Crystal & Symmetry & Case & measured & Method & Remark & Result \\
\hline
Hf$_2$NiSi$_2$ & Immm, orthorhombic & keeping the Hf$_2$PdSi$_2$ lattice & - & HSE06 & without LO-TO splitting & highest optical phonon frequency at Γ 346 1/cm \\
Na2CdGeSe4 & I-42m & - & - & optB88-vdW & - & V/N 24 Å3/atom \\
hexagonal dinickel phosphide & - & - & formation enthalpy = -44 kcal/mol (298 K) & HSE06 & doubtful: it includes the strain energy of another functional's geometry & ΔH$_f$ -0.5 eV atom⁻¹ \\
zirconium carbosulfide MAX phase & - & - & a = 3.411, c = 12.147 Å (211 MAX phase, hexagonal, ceramic, XRD Rietveld refinement), density = 6.2 g/cm³ (theoretical density from lattice parameters) & r2SCAN & - & lattice constant a 3.427 angstrom; unit-cell parameter c 12.20 angstrom; crystal density 6.063 g/cm^3; average nearest-neighbor distance 2.418 angstrom \\
D03 Mg$_3$La & - & - & - & r2SCAN & - & longitudinal wave velocity of the polycrystalline aggregate 4.791 km s⁻¹; polycrystalline transverse sound velocity 2.917 km s⁻¹; Debye temperature derived from elastic moduli 322.8 K \\
Mo$_2$Zn$_2$C & P6$_3$/mmc, hexagonal & - & - & r2SCAN & - & D(E) averaged from about 0.2 eV below to about 0.2 eV above E$_F$ 0.752 states/eV per atom \\
HfNbP$_2$ & R3m, rhombohedral & - & - & PBEsol & - & ΔH$_f$ -1.1 eV atom⁻¹ \\
CsTlCuAgBr$_3$Cl & P1, triclinic & - & - & r²SCAN+SOC & - & ΔH$_f$ -1.0 eV atom⁻¹ \\
ScZrN$_2$ & P4/mmm, tetragonal & uniaxial [110] strain of -1.5% & - & optB88-vdW & without LO-TO splitting & highest optical phonon frequency at Γ 535 1/cm \\
Zr$_2$Ir$_3$Cd$_2$ & R$\bar{3}$m, rhombohedral & uniaxial [1$\bar{1}$00] strain of +1.2% & - & PBEsol & without LO-TO splitting & highest optical phonon frequency at Γ 202 1/cm \\
Ga$_3$PAs$_2$ & P3m1, trigonal & uniaxial [0001] strain of +1.5% & - & PBEsol & - & V/N 22 Å3/atom \\
Mg$_6$PtGa$_2$ & P$\bar{6}$2m, hexagonal & - & - & PET-OMat-S (machine-learned potential) & - & minimum optical phonon frequency ω$_{min}$ at the Γ point (imaginary modes negative) 64.20 1/cm \\